Calculated properties

GGA-PBEsol gives NiAs-type SnCu (+0.5% axial strain in the [0001] direction) a mean atomic volume of 18.3 Å³/atom. As measured, unstrained SnCu (P63/mmc) has a volume of 19.33 Å³/atom (diffraction).
r²SCAN gives BaSi6N8 in Imm2 ((100) in-plane biaxial strain of -0.5%) a longest Si bond length in the first coordination shell of 1.764 Å and a strain component in the direction normal to (100) of 0.308 %.
DFT-LDA predicts that CdI2-type MgBr2 in P-3m1 (+1% biaxial strain in the (0001) plane, other dimensions held) (remark: doubtful; without LO-TO splitting) has a highest optical phonon frequency at Γ of 310 cm^-1.
DFT-LDA predicts that PbSi2 in C2/m (in the SnSi2 lattice) has a total density of states (TDOS) at EF of 0.074 states/eV per atom.
CHGNet 0.3.0 (machine-learned potential) predicts that Mo6O in P-31m (remark: without LO-TO splitting) has a highest optical phonon frequency at Γ of 441 cm^-1.
GGA-PBE predicts that Na4Fe3ZnAs4 in Pmm2 (-0.5% axial strain in the [100] direction) has a lattice parameter along the a axis of 3.920 Å, a b-axis lattice constant of 7.940 Å, a c of 7.314 Å, a theoretical density of 4.555 g/cm³, an average nearest-neighbor distance of 2.628 Å and a minimum first-shell coordination distance d_min of Fe of 2.416 Å.
r2SCAN+D3(BJ) gives Sr2CuO2Br2 in I4/mmm (+1.5% axial strain in the [001] direction) a mean atomic volume of 19.7 Å³/atom. Experiment gives unstrained Sr2CuO2Br2 (I4/mmm) a volume of 19.50 Å³/atom (diffraction).
GFN1-xTB (tight binding) gives Ge3Si in P-4m2 a bulk modulus B of 73 GPa.
GGA-PBEsol predicts that Pb3Sn2TiO9 in Pm (+1.6% (001) biaxial strain, out-of-plane dimension fixed) has an E(ε) − E(0) of 5.195 meV per atom and an average of the two in-plane principal stresses (tension taken as positive) of 4.146 GPa.
GGA-PBEsol predicts that MgZnO2 in P3m1 ((0001) in-plane biaxial strain of -3%) has a strain component in the direction normal to (0001) of 3.140 %.
PET-OMAD-S+D3(BJ) (machine-learned potential) predicts that In5P3As2 in Imm2 (remark: without LO-TO splitting) has a highest optical phonon frequency at Γ of 342 cm^-1.
GGA-PBE predicts that LuNbSe4 in P-6m2 ((0001) in-plane biaxial strain of -0.5%) has a density of states within about 0.2 eV of the Fermi energy of 1.035 states/eV per atom.
DFT-LDA predicts that a 2D form of Sb2Te3 (+1% in-plane biaxial strain) has a lowest ω_opt(Γ) (< 0 if imaginary) of 48.75 cm^-1.
GGA-PBE gives CdHgAsCl in P3m1 (at 0.5 gigapascals) a dilatation ΔV/V of -1.679 %.
r²SCAN predicts that HgZnS2 in P3m1 (at 1 gigapascals) has a mean atomic volume of 22.3 Å³/atom.
rev-vdW-DF2 gives WTiS2Te2 in P3m1 a density of states within about 0.2 eV of the Fermi energy of 0.418 states/eV per atom.